Computed values

SrTiO3 [Amm2] by DFT-PBEsol => average volume per atom 11.8 A^3/atom [experiment: SrTiO3 (Pm-3m): volume = 11.91 Å³/atom (diffraction)]